Simulation summary

DFT-r2SCAN predicts that GaAl6P6Sb (space group R3m) has a volume of 21.6 Å³ per atom.
DFT-PBEsol predicts that Hf₅AgIn₄ (space group P4/mmm, tetragonal) has a volume of 20.3 Å³ per atom.
r²SCAN+rVV10 gives LiVPtZn (space group F4̄3m, cubic) a volume of 13.2 Å³ per atom.
DFT-r2SCAN predicts that Ga₃Se₂ (space group R3̄m, rhombohedral) has a volume of 21.1 Å³ per atom.
MACE-MPA-0 (machine-learned potential) gives BaAu₂SiSe₄ (space group I222, orthorhombic) a volume of 29.0 Å³ per atom.
HSE06+D3 predicts that C₃H₅NTe₂ (space group P1̄, triclinic) (under 4 GPa) has a volume of 11.9 Å³ per atom.
DFT-r2SCAN predicts that VMnCoNi (space group Pmmm, orthorhombic) (remark: doubtful: it relaxed to a cell whose proportions differ from the given one's by over 8%) has a volume of 11.8 Å³ per atom.
DFT-r2SCAN predicts that Sr₃Mg₂Bi₄ (space group C2/m, monoclinic) has a volume of 33.9 Å³ per atom.
DFT-PBEsol predicts that Ni₂In (space group Cmcm, orthorhombic) (ε_[100] = +1.5%, uniaxial) has a volume of 13.4 Å³ per atom. As measured, unstrained Ni2In (P63/mmc) has a volume of 13.56 Å³/atom (diffraction).
DFT-PBEsol gives Nb₂TaMo₆ (space group C2/m, monoclinic) a volume of 16.0 Å³ per atom.
rev-vdW-DF2 gives YCuSTe (space group R-3m) a volume of 24.2 Å³ per atom.
r²SCAN+D3(BJ) predicts that C₂H₆N₁₀O₂ (space group P1̄, triclinic) (under 4 GPa) has a volume of 7.7 Å³ per atom. Experiment gives C2H6N10O2 (P-1) at ambient pressure a volume of 8.77 Å³/atom (298 K, diffraction).
DFT-r2SCAN predicts that KZnCdBO₃Cl₂ (space group R3, rhombohedral) (under 0.5 GPa) has a volume of 22.1 Å³ per atom.
TM predicts that BeCdSiO₄ (space group I4̄, tetragonal) has a volume of 11.3 Å³ per atom.
PET-OMat-S (machine-learned potential) predicts that palladium (space group Fm3̄m, cubic) has a volume of 15.3 Å³ per atom. When Pd (Fm-3m) is measured, the volume is 14.71 Å³/atom (diffraction).
DFT-PBEsol predicts that Ga₄Al₂As₃Sb₃ (space group P3m1, trigonal) (ε_biax = -3% in the (0001) plane) has a volume of 24.7 Å³ per atom.